Simulation summary

InGaAs2 [P3m1, no. 156], keeping the InGaP2 lattice
functional: DFT (PBEsol)
lowest q = 0 optical phonon frequency ν_opt (minus sign if imaginary): 24.24 cm^-1

Ba4NiTaO8 [Cmmm]
functional: SevenNet-0 (machine-learned potential)
Hill shear modulus: 29.75 GPa
VRH Young's modulus: 78.62 GPa
ν (Hill average): 0.322
vL (polycrystal): 4.131 km s⁻¹
polycrystalline shear wave velocity: 2.119 km s⁻¹
Debye temperature from elastic constants: 278.0 K

Fe3CoPdNi [P4mm, no. 99]
functional: RPA@PBEsol
remark: doubtful: it includes the strain energy of another functional's geometry
formation energy from the elements: -0.03 eV/atom

KSeO2F (potassium fluoroselenite) [P2_1/m, no. 11]
functional: r2SCAN meta-GGA
unit-cell parameter a: 4.516 angstrom
lattice constant b: 5.994 angstrom
c lattice constant: 7.048 angstrom
D_calc: 3.083 g/cm^3
average nearest-neighbour interatomic distance: 1.932 angstrom
lattice angle β of the conventional cell: 107.4 °

Ga2Se2Te [I4_1md, no. 109], biaxial ε∥ = +0.5%, (100) plane
functional: DFT (PBEsol)
volume: 28.5 Å3/atom
observed: unstrained Ga2Se2Te (I41md): volume 28.26 Å³/atom (diffraction)

SnBr2O3S2 [P3121]
functional: TM
electron band mass: 1.33 mₑ

RhRu6 [R-3m, no. 166]
functional: r2SCAN meta-GGA
D_calc: 12.40 g/cm^3
average nearest-neighbour interatomic distance: 2.661 angstrom
unit-cell parameter a: 2.676 angstrom
c lattice constant: 45.95 angstrom
mean Rh-site bond distance (CN = 12): 2.689 angstrom

W2N3Br3 [Pm, no. 6], keeping the W2N3I3 lattice
functional: rVV10
electronic DOS in a window of about ±0.2 eV centered on the Fermi energy: 0.477 states/eV per atom

Cs2K4I5Br [Amm2], +1.8% shear strain between [001] and [010]
functional: HSE06 hybrid DFT
calculated energy band gap: 4.78 eV

BaLuP2O8 [P-3m1, no. 164], (0001) biaxial strain, ε∥ = +2%, ε⊥ = 0
functional: PET-OMAD-S (machine-learned potential)
E_strained − E_unstrained: 5.904 meV atom⁻¹
mean in-plane normal stress in the tension-positive convention: 2.963 GPa

CdHfF6 [P4/mmm, no. 123], biaxial ε∥ = -2.25%, (001) plane
functional: DFT (PBEsol)
remark: doubtful: the smearing may have much effect on the result
spectral reflectance at 589 nm: 2.253 %
589 nm refractive index: 1.353
extinction coefficient at 589 nm: 0.009

InAlPSb [P3m1, no. 156]
functional: r2SCAN meta-GGA
unit-cell parameter a: 4.262 angstrom
c lattice constant: 6.993 angstrom
D_calc: 4.446 g/cm^3
average nearest-neighbour interatomic distance: 2.496 angstrom